Simulation summary

Q: What does HSE06+D3 give for TiS$_3$ (space group P2$_1$/m)?
A: The calculated smallest valence-to-conduction band separation at the same k-point is 1.10 eV, the ρ is 3.45 g cm⁻³ and the decomposition energy (negative if stable) is -50 meV/atom.
In experiments on TiS3 (P21/m), the band gap is 1.0 eV and the density is 3.25 g/cm³ (x-ray).

Q: What does HSE06 give for Sn$_3$WO$_6$ (space group R$\bar{3}$)?
A: The calculated smallest valence-to-conduction band separation at the same k-point is 1.65 eV, the ρ is 7.06 g cm⁻³ and the decomposition energy (negative if stable) is 141 meV/atom.

Task: estimate the r2SCAN result for Y$_4$O$_4$S$_3$ (space group Amm2).
Answer: calculated smallest valence-to-conduction band separation at the same k-point 2.42 eV

Task: estimate the HSE06 result for Sc$_3$MoN$_4$ (space group Pm$\bar{3}$m).
Answer: calculated smallest valence-to-conduction band separation at the same k-point 0.82 eV, calculated band-gap energy (incl. SOC) 0.78 eV, ρ 5.46 g cm⁻³ and decomposition energy (negative if stable) 34 meV/atom